In₂GaS (Cmcm) (-2% biaxial strain parallel to (010)) was studied in HSE06, where its theoretical band gap equals 0.00 eV.
Zr₃NbAl₂C₂ (P3m1) (+1% biaxial strain parallel to (0001)) was studied in PET-OMat-S (machine-learned potential), where its energy relative to the unstrained cell equals 2.938 meV/atom and its mean in-plane stress, positive in tension equals 2.788 GPa.
Al8P5As3 (Pm) was studied in r²SCAN, where its theoretical smallest direct gap equals 1.760 eV.
Within MACE-MPA-0 (machine-learned potential), Ca₃AlNSb₂ (Immm) is found to have a bulk modulus of 54 GPa.
Measurements on C10H8BCl2N2 (P-1) find a = 6.899, b = 8.749, c = 9.278 Å (100 K, X-ray diffraction, on the paper's own axes). C₁₀H₈BCl₂N₂ (P1̄) (P = 2 GPa) was studied in HSE06+D3, where its lattice constant a equals 6.613 Å, its lattice constant b equals 8.418 Å, its lattice constant c equals 8.978 Å, its density equals 1.730 g/cm³, its mean distance to the nearest neighbour equals 1.216 Å and its shortest distance from N to its first shell of neighbours equals 1.345 Å.
Within PBEsol, CeNi (R-3m) is found to have a lowest optical phonon at the zone centre (negative if imaginary) of 47.62 cm⁻¹.
Within PBEsol+DMFT, Nb₂C (diniobium carbide) (P3̄m1) (-1% biaxial strain parallel to (112̄0)) is found to have a largest lasting moment of a d shell in the paramagnet of 0.000 μB, a largest instantaneous moment of a d shell of 1.680 μB and a mass enhancement of the quasiparticles of 1.074.
Within r²SCAN, In₃GaTeS₃ (Pm) is found to have a lattice constant a of 4.883 Å, a lattice constant b of 4.002 Å, a lattice constant c of 10.69 Å, a density of 5.072 g/cm³, a mean distance to the nearest neighbour of 2.515 Å and a β of the conventional cell of 90.81 °.
Within EAM (force field), Pd₆AuCu (P4/mmm) is found to have a shear modulus (Hill average) of 45.27 GPa, a Young's modulus (Hill average) of 125.3 GPa, an elastic constant C11 of 214.8 GPa, an elastic constant C12 of 163.5 GPa, an elastic constant C13 of 164.5 GPa and an elastic constant C33 of 213.2 GPa.
In experiments on SiO2 (amorphous), the electron mass is 0.5 m_e (film, tunnelling effective mass, thermally grown thin oxide, Fowler-Nordheim tunnelling). Within r²SCAN, orthorhombic tridymite (SiO2) (C2221) (+3.6% shear strain between [001] and [100]) is found to have a mean electron mass of 0.55 electron masses.
Within OFR2, Ba₂Au₃ (R3̄m) is found to have a theoretical band gap of 0.00 eV.
Fe₂YO (Imma) (uniaxial ε_[010] = -1.5%, ε⊥ = 0) was studied in r²SCAN, where its net moment equals 0.05 μB per atom.
PdGaCl6 (P-1) was studied in PET-MAD-S 1.6 (machine-learned potential) (remark: without LO-TO splitting), where its top optical phonon equals 318 cm⁻¹.
Within HSE06, CsScTe2 (P63/mmc) (on the lattice of RbScTe2) is found to have a mean electron mass of 0.49 electron masses.
Co₁₀NiPtAl₄ (Imm2) (uniaxial ε_[100] = -4.5%, ε⊥ = 0) was studied in r²SCAN (remark: doubtful: the cells may be in different spin or electronic states, so their differences needn't come from the stated change), where its density of states within about 0.4 eV of the Fermi level equals 0.869 states/eV per atom, its spin polarisation near the Fermi level equals -68.60 % and its largest spin moment on one atom equals 1.601 μB.
Within PET-OMat-S (machine-learned potential), Zr₃Ti₂VCu₂ (C2) is found to have an energy of formation of 0.05 eV per atom.
Within r2SCAN0, In2GaSe2S (P3m1) is found to have a theoretical band gap of 2.18 eV.
Within r²SCAN, HfTa₃Si₂C₆ (P3m1) is found to have a density of states within about 0.4 eV of the Fermi level of 0.230 states/eV per atom.
Within r2SCAN+rVV10, Ni₅InP (P4/mmm) is found to have a volume of 12.0 Å³ per atom.
Within PBEsol, Au₇In₂Ga₂ (C2/m) (P = 15 GPa) is found to have a density of states within about 0.4 eV of the Fermi level of 0.278 states/eV per atom.
Within rMS-RPBEl, CdAl₂C (P6₃/mmc) is found to have a theoretical band gap of 0.00 eV.
ordered Ta₀.₅Nb₀.₅Au₄ (P4/m) was studied in r²SCAN, where its theoretical band gap equals 0.00 eV.
Measurements on unstrained YN (Fm-3m) find a volume of 14.65 Å³/atom (diffraction). Within LDA, B1 yttrium nitride (+0.8% biaxial strain parallel to (110)) is found to have a volume of 14.2 Å³ per atom.
In the lab, Mg3N2 (anti-bixbyite, Ia-3) shows a band gap of 2.8 eV. Mg₃N₂ (magnesium nitride) (P6₃/mmc) was studied in HSE06, where its theoretical band gap equals 2.48 eV.